Calculated properties

DFT (LDA) gives rhombohedral Pb₂NCl (space group R3̄m) a D(E) averaged from about 0.2 eV below to about 0.2 eV above EF of 0.146 states/eV per atom, an arithmetic mean of the Voigt and Reuss shear moduli of 23.01 GPa, a Hill-averaged Young's modulus of 62.07 GPa, an elastic stiffness c11 of 91.37 GPa, an elastic stiffness c12 of 47.96 GPa and an elastic stiffness c13 of 55.24 GPa.
DFT (PBEsol) gives orthorhombic Ag₄AuCuSn₂ (space group Amm2) (in the Ni₄AuCuSn₂ lattice) a D(E) averaged from about 0.2 eV below to about 0.2 eV above EF of 0.227 states/eV per atom.
vdW-DF-C09 predicts that NaS2 (space group P63/mmc) has a D(E) averaged from about 0.2 eV below to about 0.2 eV above EF of 0.779 states/eV per atom.
DFT (PBEsol) gives MnVAs2 (space group P-3m1) a D(E) averaged from about 0.2 eV below to about 0.2 eV above EF of 0.781 states/eV per atom, a mean Fermi velocity ⟨vF⟩ of 2.662 10⁵ m/s, a spin polarization near EF of -16.73 % and a maximum spin magnetic moment on a single atom of 2.369 Bohr magnetons.
DFT (PBE) gives orthorhombic KB₂C₆ (space group Amm2) (under uniaxial strain of +1.5% in the [010] direction) a D(E) averaged from about 0.2 eV below to about 0.2 eV above EF of 0.225 states/eV per atom and an applied uniaxial stress (σ > 0 for tension) of 4.989 GPa.
SCAN gives rhombohedral PbSiGe₂ (space group R3m) a D(E) averaged from about 0.2 eV below to about 0.2 eV above EF of 0.141 states/eV per atom.
DFT (PBE) predicts that monoclinic MnCuB₈ (space group C2/m) has a D(E) averaged from about 0.2 eV below to about 0.2 eV above EF of 0.283 states/eV per atom, a spin polarization near EF of 3.43 % and a maximum spin magnetic moment on a single atom of 0.529 Bohr magnetons.
DFT (PBEsol) gives CsCl-type CoAl a D(E) averaged from about 0.2 eV below to about 0.2 eV above EF of 0.407 states/eV per atom.
DFT (PBEsol) gives ScBi2FeO6 (space group C2/m) a D(E) averaged from about 0.2 eV below to about 0.2 eV above EF of 0.448 states/eV per atom, a spin polarization near EF of -77.73 % and a maximum spin magnetic moment on a single atom of 2.521 Bohr magnetons.
GFN1-xTB (tight binding) gives orthorhombic CGeSi₄ (space group Imm2) (under uniaxial strain of +1.5% in the [100] direction) a D(E) averaged from about 0.2 eV below to about 0.2 eV above EF of 0.038 states/eV per atom, an E_strained − E_unstrained of 1.924 meV per atom and an applied uniaxial stress (σ > 0 for tension) of 2.298 GPa.
DFT (r2SCAN) gives monoclinic SnCd₃Se₂Te₂ (space group C2/m) (remark: doubtful) a D(E) averaged from about 0.2 eV below to about 0.2 eV above EF of 0.097 states/eV per atom.
DFT (r2SCAN) predicts that hexagonal LiInSn (space group P6₃/mmc) (remark: doubtful) has a D(E) averaged from about 0.2 eV below to about 0.2 eV above EF of 0.315 states/eV per atom.
r2SCAN+rVV10 predicts that hexagonal Al₂NI (space group P6̄m2) has a D(E) averaged from about 0.2 eV below to about 0.2 eV above EF of 0.155 states/eV per atom.
DFT (r2SCAN) gives orthorhombic YRe₂SiC (space group Cmcm) (+1.5% axial strain along [001] at fixed cross-section) a D(E) averaged from about 0.2 eV below to about 0.2 eV above EF of 0.449 states/eV per atom, an E_strained − E_unstrained of 3.640 meV per atom and an applied uniaxial stress (σ > 0 for tension) of 4.929 GPa.
LAK gives tetragonal Co₂GaAl (space group P4/mmm) (biaxial ε∥ = +2%, (110) plane) a D(E) averaged from about 0.2 eV below to about 0.2 eV above EF of 0.446 states/eV per atom, a mean Fermi velocity ⟨vF⟩ of 2.375 10⁵ m/s, an E_strained − E_unstrained of 11.54 meV per atom and a ⟨σ∥⟩ (tension positive) of 7.398 GPa.
DFT (LDA) gives monoclinic CuCo₂CrO₄ (space group C2/m) (+1% biaxial strain parallel to (001), zero out-of-plane strain) a D(E) averaged from about 0.2 eV below to about 0.2 eV above EF of 0.296 states/eV per atom, a spin polarization near EF of 6.58 % and a maximum spin magnetic moment on a single atom of 3.429 Bohr magnetons.
DFT (r2SCAN) gives tetragonal TiCo₂Al (space group P4/mmm) (-4.5% axial strain along [001] at fixed cross-section) a D(E) averaged from about 0.2 eV below to about 0.2 eV above EF of 0.286 states/eV per atom, a mean Fermi velocity ⟨vF⟩ of 4.402 10⁵ m/s, a spin polarization near EF of 88.63 %, a maximum spin magnetic moment on a single atom of 0.801 Bohr magnetons, an E_strained − E_unstrained of 24.37 meV per atom and an applied uniaxial stress (σ > 0 for tension) of -15.27 GPa. Experiment gives unstrained TiCo2Al (Fm-3m) an ordered moment of 0.35 μB (for Co).
SCAN predicts that monoclinic WMo₃ (space group P2/m) has a D(E) averaged from about 0.2 eV below to about 0.2 eV above EF of 0.521 states/eV per atom.
DFT (PBE) predicts that In2AgZn (space group Fm-3m) (on the lattice of Mg2AgZn) has a D(E) averaged from about 0.2 eV below to about 0.2 eV above EF of 0.411 states/eV per atom, a mean Fermi velocity ⟨vF⟩ of 13.60 10⁵ m/s, an elastic stiffness c11 of 97.24 GPa, an elastic stiffness c12 of 124.5 GPa and an elastic stiffness c44 of 11.15 GPa.
DFT (PBE) predicts that monoclinic Hf₂Ti₃B₂C₃ (space group Cm) (biaxial ε∥ = -1%, (010) plane) has a D(E) averaged from about 0.2 eV below to about 0.2 eV above EF of 0.302 states/eV per atom, an E_strained − E_unstrained of 4.243 meV per atom and a ⟨σ∥⟩ (tension positive) of -5.356 GPa.
DFT (PBEsol) gives cubic Nb₆BiSb (space group Pm3̄) a D(E) averaged from about 0.2 eV below to about 0.2 eV above EF of 0.510 states/eV per atom, an arithmetic mean of the Voigt and Reuss shear moduli of 82.15 GPa, a Hill-averaged Young's modulus of 214.1 GPa, an elastic stiffness c11 of 325.8 GPa, an elastic stiffness c12 of 109.4 GPa and an elastic stiffness c44 of 68.24 GPa.
DFT (PBEsol) predicts that trigonal CuRhAl (space group P3m1) has a D(E) averaged from about 0.2 eV below to about 0.2 eV above EF of 0.459 states/eV per atom and a mean Fermi velocity ⟨vF⟩ of 5.474 10⁵ m/s.
rSCAN predicts that cubic LiRhPtBi (space group F4̄3m) (remark: doubtful: the average over energy may be far from the value at the Fermi level itself, and can even change the other way) has a D(E) averaged from about 0.2 eV below to about 0.2 eV above EF of 0.871 states/eV per atom.
DFT (LDA) predicts that hexagonal CoPd (space group P6̄m2) has a D(E) averaged from about 0.2 eV below to about 0.2 eV above EF of 1.056 states/eV per atom, a mean Fermi velocity ⟨vF⟩ of 3.227 10⁵ m/s, a spin polarization near EF of -73.29 % and a maximum spin magnetic moment on a single atom of 1.885 Bohr magnetons. When CoPd (phase not stated) is measured, the ordered moment is 2 μB (for Co, neutron diffraction).